Simulation summary

We ran PET-OMat-S (machine-learned potential) on Nb2WCrN4 [Amm2, No. 38] (+2% biaxial strain in the (001) plane) and found that its strain energy is 16.15 meV atom⁻¹ and its average in-plane stress (tensile positive) is 12.22 GPa.

When WN [P63mc, No. 186] (on the lattice of NbN) is calculated with r²SCAN, the density of states within about 0.2 eV of the Fermi energy is 0.802 states/eV per atom and the avg. Fermi velocity vF is 3.054 10⁵ m/s.

We ran GGA-PBE on InGaO3 [Cm] (+3% biaxial strain in the (100) plane, other dimensions held) and found that its average nearest-neighbor distance is 2.011 Å, its shortest Ga–X distance (X in the first shell) is 1.931 Å and its d_max from Ga to its first coordination shell is 2.205 Å.

When In2Ga3AlAs6 [P1, No. 1] (+2.4% biaxial strain in the (001) plane, other dimensions held) is calculated with r²SCAN, the electron effective mass m* is 0.04 mₑ.

When Ba2ZrTiO6 [Fm-3m, No. 225] is calculated with GGA-PBEsol, the wavenumber of the lowest-lying optical phonon at the Brillouin zone centre (negative if imaginary) is 119.2 1/cm, the ε∞ (isotropic average) is 5.698, the n_avg (long-wavelength limit, mean over directions) is 2.387 and the birefringence (ne − no) is 0.000.

When a two-dimensional structure of CoNiO4 is calculated with DFT-LDA, the density of states within about 0.2 eV of the Fermi energy is 0.489 states/eV per atom, the spin polarization around the Fermi energy is -75.49 % and the maximum site-projected spin moment is 0.714 μ_B.

In the lab, SnO2 (Pbcn) shows a band gap of 3.74 eV (film, optical transmission). When α-PbO2-type SnO2 is calculated with optB88-vdW, the theoretical VBM–CBM gap is 1.33 eV.

When V3ZrSe6Te2 [Pm, No. 6] is calculated with PBE+D3(BJ), the mean distance between the vanadium site and the 6 closest atoms is 2.564 Å.

Experimentally, W0.5Mo0.5Se2 (alloy, P63/mmc) has a smallest direct gap of 1.6 eV (80 K, reflectance). We ran HSE06@PBE on ordered W0.5Mo0.5Se2 [P-6m2, No. 187] and found that its theoretical lowest direct band-gap energy E_dir is 1.822 eV.

When Hf2IrAgSn2 [R3m, No. 160] (+1.6% uniaxial strain along [1-100]) is calculated with PET-OMat-S+D3(BJ) (machine-learned potential), the strain energy is 2.380 meV atom⁻¹ and the axial stress under uniaxial loading (tensile positive) is 2.234 GPa.

We ran PET-OMat-S (machine-learned potential) on ordered Cd0.25Zn0.75O [P3m1, No. 156] and found that its mean atomic volume is 13.5 Å³ per atom.

When Pb2GeSe3 [P-3m1, No. 164] is calculated with GGA-PBE, the E_form is -0.43 eV/atom.

We ran PBE0@PBE on HfGeO4 [P-421m] (+2.4% biaxial strain in the (001) plane, other dimensions held) and found that its theoretical VBM–CBM gap is 4.66 eV.

We ran GGA-PBEsol on Sc3YIn2Ga3As9 [P31m, No. 157] and found that its mean atomic volume is 20.7 Å³ per atom.

We ran PET-MAD-S 1.6 (machine-learned potential) on cubic LaAlO3 [Pm-3m] (-0.8% biaxial strain in the (001) plane) and found that its strain energy is 1.664 meV atom⁻¹ and its average in-plane stress (tensile positive) is -3.162 GPa.

We ran GGA-PBEsol on VNbO4 [Cmmm, No. 65] (at 4 GPa) and found that its mean atomic volume is 10.6 Å³ per atom.

When AlBN2 [P3m1, No. 156] (+3% biaxial strain in the (0001) plane) is calculated with GGA-PBEsol, the theoretical VBM–CBM gap is 4.37 eV.

When ordered In0.75Al0.25P [Pm, No. 6] is calculated with PET-OMat-S+D3(BJ) (machine-learned potential), the mean atomic volume is 24.1 Å³ per atom.

When ordered InP0.5As0.5 [P-4m2, No. 115] is calculated with GFN1-xTB (tight binding), the Voigt–Reuss–Hill shear modulus is 18.89 GPa, the VRH Young's modulus is 51.31 GPa, the elastic stiffness constant C11 is 90.81 GPa, the elastic stiffness constant C12 is 39.19 GPa, the elastic stiffness constant C13 is 51.43 GPa and the elastic stiffness constant C33 is 77.12 GPa.

We ran MACE-MPA-0 (machine-learned potential) on CuAl2 [I4/mmm, No. 139] (+2.4% biaxial strain in the (001) plane, other dimensions held) and found that its strain energy is 9.987 meV atom⁻¹ and its average in-plane stress (tensile positive) is 4.310 GPa.

When Zn2SnGeO6 [R3, No. 146] (+0.75% biaxial strain in the (0001) plane) is calculated with MACE-MPA-0 (machine-learned potential), the strain energy is 1.392 meV atom⁻¹ and the average in-plane stress (tensile positive) is 2.659 GPa.

We ran HSE on a two-dimensional structure of ScGe2SbS5 (+1% biaxial strain in its plane) (remark: doubtful) and found that its electron affinity is 5.52 eV.

When TiS3 [P21/m, No. 11] (+1.5% biaxial strain in the (001) plane) is calculated with PBE+D3(BJ), the d_max from Ti to its first coordination shell is 2.641 Å and the ε⊥ (normal to the (001) plane) is -0.640 %.

As measured, Sb (R-3m) has a volume of 29.96 Å³/atom (4 K, diffraction). We ran MS2 on gray antimony (Sb) and found that its mean atomic volume is 29.3 Å³ per atom.